Simulation summary

We ran PET-OMat-S (machine-learned potential) on HgRb₂F₆ [Fm3̄m] and found that its volume per atom is 19.9 Å3/atom. When Mg4PtPd2Ag [R-3m] is calculated with r²SCAN, the volume per atom is 16.1 Å3/atom. We ran GGA-PBEsol on indium beta-alumina (Al₁₁InO₁₇) ((101̄0) biaxial strain, ε = +1%) (remark: without LO-TO splitting) and found that its highest phonon wavenumber at q = 0 (without LO–TO splitting) is 985 cm^-1. When Sc₂Se₂Te [Immm] ((001) biaxial strain, ε = +0.5%) is calculated with SCAN+rVV10, the hole effective mass (harmonic mean over directions) is 0.254 m0, the strain energy per atom is 0.309 meV per atom and the mean in-plane normal stress in the tension-positive convention is 0.604 GPa. When MgTi3C [Pm-3m] is calculated with GGA-PBEsol, the heat of formation is -0.36 eV/atom. When Ca₂SiTe₄ [Imma] (Imma-type order, 62% pairs of dissimilar atoms) is calculated with MACE-MPA-0 (machine-learned potential), the volume per atom is 31.1 Å3/atom. We ran GGA-PBEsol on Os₂Sc [Fd3̄m] and found that its density is 14.42 g/cm³, its nearest-neighbor distance averaged over all atoms is 2.736 Å, its unit cell dimension a is 7.318 Å and its avg. NN distance at the Sc site (16 neighbors) is 3.067 Å. When In₄AuLiSr₂ [Amm2] is calculated with AM05, the density of states within about 0.2 eV of the Fermi energy is 0.433 states/eV per atom. When C₃H₃IO₂ [Cmce] (at 1 gigapascals) is calculated with HSE06+D3(BJ), the volume per atom is 12.4 Å3/atom. Experimentally, C3H3IO2 (Cmce) at ambient pressure has a volume of 13.97 Å³/atom (213 K, diffraction). When Fe₄NbV [F4̄3m] (at the lattice parameters of VReFe₄) is calculated with SevenNet-0 (machine-learned potential), the Voigt–Reuss–Hill shear modulus is 93.16 GPa, the aggregate Young's modulus Y (VRH) is 260.9 GPa, the c11 is 555.4 GPa, the c12 is 375.0 GPa, the c44 is 95.17 GPa and the νH is 0.400. We ran rev-vdW-DF2 on MoV₂Se₂Te₄ [P3m1] (at the lattice parameters of Nb₂MoSe₂Te₄) and found that its net spin moment is 0.19 μB/atom. We ran MACE-MPA-0 (machine-learned potential) on Ti2W7 [P-3m1] (+3.6% uniaxial strain along [1-100]) and found that its volume per atom is 16.3 Å3/atom. When AuNi₄Hf [F4̄3m] is calculated with HSE, the bulk elastic modulus is 203 GPa. When Hf₃GeO [Cmcm] (+2.4% strain along [100], no Poisson relaxation) is calculated with r²SCAN, the nearest-neighbor distance averaged over all atoms is 2.374 Å, the min. Ge–1NN distance is 2.718 Å and the distance from germanium to the furthest atom in its first coordination sphere is 2.816 Å. When GaCu₂BaS₄ [I4̄2m] is calculated with r²SCAN, the density of states within about 0.2 eV of the Fermi energy is 0.477 states/eV per atom. We ran HSE06+D3 on C₅H₈O₃S₂ [P2₁/c] (at 1 gigapascals) and found that its distance from carbon to the furthest atom in its first coordination sphere is 1.322 Å and its ΔV/V is -7.967 %. When C₇H₅P [Pc] is calculated with rVV10, the CBM effective mass is 2.13 m0. We ran GGA-PBEsol on Al₄FeMnMo₆C₄ [Cm] and found that its net spin moment is 0.14 μB/atom. When Pb₅S₂Se₂Te [C2/m] (uniaxial [010] strain of -0.75%) is calculated with PET-OMAD-S (machine-learned potential), the volume per atom is 28.2 Å3/atom. We ran TM on GaPt₂S₃ [Cm] and found that its density of states within about 0.4 eV of the Fermi energy is 0.319 states/eV per atom. We ran PBEsol+DMFT on Cu₂LuLaO₅ [Cm] (uniaxial [010] strain of +2.4%) and found that its largest long-lived d-shell local moment in the paramagnetic state is 0.382 μB, its largest unscreened (instantaneous) d-shell local moment is 0.910 μB and its quasiparticle mass enhancement factor m*/mb is 1.833. When Sr₃V₂O₈ (strontium orthovanadate) [C2/m] is calculated with GGA-PBEsol (remark: doubtful: it relaxed to a cell whose proportions differ from the given one's by over 8%), the CBM effective mass is 2.00 m0. We ran r²SCAN on MoTiGe [Pnma] (+2% strain along [010], no Poisson relaxation) and found that its nearest-neighbor distance averaged over all atoms is 2.585 Å, its min. Ge–1NN distance is 2.545 Å and its distance from germanium to the furthest atom in its first coordination sphere is 2.832 Å. When In₃Cu₂Si₂ [C2/m] is calculated with HSE (remark: doubtful: it relaxed to a cell whose proportions differ from the given one's by over 8%), the density of states within about 0.2 eV of the Fermi energy is 0.326 states/eV per atom. When VNbO4 [P-421m] is calculated with LAK, the maximum site-projected spin moment is 1.801 μB. When Sc3NiZn2 [P4/mmm] is calculated with WC, the density of states within about 0.2 eV of the Fermi energy is 0.756 states/eV per atom. We ran rMS-RPBEl on Ga₂PbAgBa [Imm2] and found that its density of states within about 0.2 eV of the Fermi energy is 0.424 states/eV per atom. When C₁₄H₂₄Si₂ [C2/m] is calculated with LDA, the calculated minimum vertical band gap is 4.630 eV. When Pb₃Sn₅Si₂ [Imm2] ((010) in-plane biaxial strain of -4.5%, no out-of-plane cell relaxation) is calculated with SCAN, the calculated energy gap is 0.00 eV. When MnIn₃Co₂S₈ [R3̄m] is calculated with HSE, the calculated energy gap is 0.00 eV. When VNbMgO₆ [Cm] is calculated with MVS, the calculated energy gap is 3.03 eV. We ran r2SCAN+rVV10 on Ni₂Co₃Si₅ [P4/mmm] and found that its net spin moment is 0.24 μB/atom.